First-principles data

Crystal & Space group & System & experimental value & Method & Remark & Result \\
\hline
hcp Mg & P63/mmc & - & volume 23.79 Å³/atom (diffraction) & EAM (force field) & - & atomic volume 23 Å^3/atom \\
layered RhLiO$_{2}$ & - & - & - & GGA-PBEsol & - & lowest zone-centre optic mode frequency (negative when imaginary) 147.8 cm-1; ε$_{∞}$ (isotropic average) 7.447; mean long-wavelength refractive index 2.729 \\
Sn$_{2}$Ni & P-3m1 & - & - & MACE-MPA-0 (machine-learned potential) & - & atomic volume 21 Å^3/atom \\
AlN & - & uniaxial strain ε = +1.5% along [1-100] & AlN (F-43m): highest zone-centre phonon 646 cm⁻¹ (film, infrared spectroscopic ellipsometry) & GGA-PBEsol & without LO-TO splitting & ω$_{max}$(Γ) 711 cm-1 \\
tetragonal CsAuBr3 perovskite & I4/mmm & - & - & revPBE+D3(BJ) & - & hole effective mass (harmonic mean over directions) 0.161 mₑ \\
GaInN$_{2}$ & R-3m & ε$_{biax}$ = -2% in the (0001) plane & - & GGA-PBEsol & - & ε$_{⊥}$ (normal to the (0001) plane) 0.949 % \\
CaSrS$_{2}$ & P4/mmm & - & - & LDA & - & atomic volume 24 Å^3/atom \\
sphalerite (ZnS) & - & ε$_{biax}$ = +1.6% in the (001) plane & unstrained ZnS (F-43m): volume 19.78 Å³/atom (diffraction) & PET-OMat-S (machine-learned potential) & - & atomic volume 20 Å^3/atom \\
B$_{2}$PSb & R3m & ε$_{biax}$ = +3% in the (0001) plane & - & PBEsol on HSE06 bands with spin–orbit coupling & doubtful & μ$_{p}$ at 300 K (isotropic average) 2404 cm2/V·s; μ$_{p}$ (∥ strained plane, avg., 300 K) 3070 cm2/V·s; out-of-plane hole mobility at 300 K (normal to the strain plane) 1074 cm2/V·s \\
zinc-blende AlP & F-43m & +1.5% shear strain between [001] and [110] & unstrained AlP (F-43m): band gap 2.45 eV (300 K) & GGA-PBEsol & - & calculated bandgap energy 1.4 eV \\
α-Hf & - & shear strain of +4.5% between the [0001] and [11-20] directions & - & GGA-PBE & - & D(E) averaged from about 0.2 eV below to about 0.2 eV above E$_{F}$ 0.825 states/eV per atom; ⟨v$_{F}$⟩ 3.641 10⁵ m/s; direction-averaged Drude plasma frequency 4.115 eV; direction-averaged ρλ 13.65 10⁻¹⁶ Ω m²; energy difference ΔE with respect to the unstrained lattice 7.453 meV/atom; τ 2.341 GPa \\
B1 MgSe & - & shear strain of +5.4% between the [110] and [001] directions & - & GGA-PBEsol & - & polycrystalline shear modulus in the Voigt-Reuss-Hill approximation 44.24 GPa; Young's modulus E in the Hill approximation 108.2 GPa; energy difference ΔE with respect to the unstrained lattice 7.920 meV/atom; τ 2.322 GPa; ν$_{H}$ 0.223 \\
Sc2GaN3 & I4/mmm & - & - & PBEsol on HSE06 bands with spin–orbit coupling & - & electron mobility averaged over all directions at 300 K 235.0 cm2/V·s; basal-plane electron mobility at 300 K 342.4 cm2/V·s; c-axis electron mobility at 300 K 20.01 cm2/V·s; hole mobility along the c axis at 300 K 96.09 cm2/V·s \\
half-Heusler PdTiGe & - & - & - & PET-OMAD-S (machine-learned potential) & - & polycrystalline shear modulus in the Voigt-Reuss-Hill approximation 49.18 GPa; Young's modulus E in the Hill approximation 131.9 GPa; c$_{11}$ 178.4 GPa; c$_{12}$ 118.4 GPa; c$_{44}$ 68.48 GPa; ν$_{H}$ 0.341 \\
CsCl-type ZnY & - & - & - & optB88-vdW & - & D(E) averaged from about 0.2 eV below to about 0.2 eV above E$_{F}$ 1.165 states/eV per atom; ⟨v$_{F}$⟩ 2.903 10⁵ m/s \\
InP & - & - & electron mass 0.077 m_e (at Γ) & SCAN & - & CBM effective mass 0.07 mₑ \\
C15 HfNi2 & Fd-3m & - & a = 6.906 Å (diffraction) & GGA-PBEsol & - & mass density 12.37 g/cm3; mean nearest-neighbour (NN) spacing 2.552 Å; length of lattice vector a 6.825 Å; average distance from the Ni site to its 6 nearest neighbors 2.413 Å \\
Ge$_{5}$Si & P3m1 & ε$_{biax}$ = +0.75% in the (11-20) plane & - & PBE0 & - & calculated bandgap energy 1.5 eV \\
Al$_{2}$InAs$_{2}$Sb & I-4m2 & - & - & r²SCAN & - & calculated bandgap energy 1.1 eV \\
rhombohedral Al$_{4}$C$_{3}$ & - & uniaxial strain ε = +1.5% along [0001] & unstrained Al4C3 (R-3m): volume 11.42 Å³/atom (diffraction) & PET-OMat-S (machine-learned potential) & - & atomic volume 12 Å^3/atom \\
AlB2-type TaB$_{2}$ & P6/mmm & - & resistivity 14 μΩ cm (295 K, handbook value), resistivity 33 μΩ cm (298 K) & r²SCAN & - & lowest zone-centre optic mode frequency (negative when imaginary) 409.3 cm-1; ρ$_{ph}$(300 K) in the ab plane 11.69 μΩ·cm; 300 K lattice-scattering resistivity along c 11.72 μΩ·cm; dimensionless electron–phonon coupling λ$_{el}$-ph 1.115; mean free path of electrons at 300 K 5.580 nm \\
YAgCs$_{2}$Cl$_{6}$ & Fm-3m & in the Cs$_{2}$AgSbCl$_{6}$ lattice & - & r²SCAN & - & mean nearest-neighbour (NN) spacing 2.866 Å; average distance from the Y site to its 6 nearest neighbors 2.625 Å \\
zinc-blende SiC & - & uniaxial strain ε = -1.2% along [110] & unstrained SiC (zincblende, F-43m): electron mass 0.31 m_e & GFN1-xTB (tight binding) & - & CBM effective mass 0.43 mₑ \\
defect chalcopyrite In$_{2}$ZnSe$_{4}$ & - & - & - & PET-OMAD-S (machine-learned potential) & - & formation energy -0.6 eV per atom \\